We ran DFT-PBEsol on alpha-Ti (space group P63/mmc) (+3% shear strain between [11-20] and [1-100]) and found that its electronic density of states near the Fermi level (within about 0.2 eV) is 1.157 states/eV per atom, its ⟨v_F⟩ is 2.667 10⁵ m/s, its E_strained − E_unstrained is 2.833 meV/atom and its tangential stress is 1.456 GPa.

When VMo5 (space group Cmmm) is calculated with WC, the V/N is 15.1 Å3/atom.

We ran DFT-PBEsol on CaLaGa4 (space group Imm2) and found that its bulk elastic modulus is 62 GPa.

We ran DFT (LDA) on ReNi2 (space group Cmcm) and found that its electronic density of states near the Fermi level (within about 0.2 eV) is 0.753 states/eV per atom.

When Sr2GaBiO6 (space group C2/m) is calculated with DFT-PBEsol, the bulk elastic modulus is 138 GPa.

When Li2InGaSe4 (space group I-42m) is calculated with DFT-HSE06, the calculated smallest direct gap is 2.252 eV and the m_h* (harmonic average over directions) is 0.487 m_e.

We ran PET-OMAD-S (machine-learned potential) on InBPAs (space group Pmm2) (remark: without LO-TO splitting) and found that its ω_max(Γ) is 770 cm-1.

We ran DFT-PBEsol on Tl3TeBr (space group C2/m) (-3% biaxial strain in the (100) plane) (remark: without LO-TO splitting) and found that its ω_max(Γ) is 110 cm-1.

When Ag4Cl3Br (space group I-42m) (uniaxial strain ε = -0.75% along [001]) is calculated with GFN1-xTB (tight binding), the V/N is 28.6 Å3/atom.

When RbCd2BO3BrCl (space group R3) is calculated with DFT-HSE06, the V/N is 26.7 Å3/atom.

We ran optB88-vdW on LiO (space group P-62m) and found that its V/N is 8.4 Å3/atom. In the lab, LiO (P63/mmc) shows a volume of 8.37 Å³/atom (diffraction).

We ran WC on HfSe2 (space group P21/c) and found that its formation energy is -1.27 eV atom⁻¹.

When AgNaSn2I6 (space group R3) is calculated with SevenNet-0 (machine-learned potential), the lowest zone-center optical phonon frequency (negative if imaginary) is 15.18 cm-1.

We ran vdW-DF3-opt2 on Al5C3N (space group P6_3mc) and found that its V/N is 11.5 Å3/atom. Measurements on Al5C3N (P63mc) find a volume of 11.22 Å³/atom (diffraction).

When Al2AsSb (space group Pmm2) is calculated with DFT-r2SCAN, the CBM effective mass is 0.27 m_e.

We ran DFT-PBEsol on VPtGa (space group F-43m) and found that its V/N is 16.4 Å3/atom.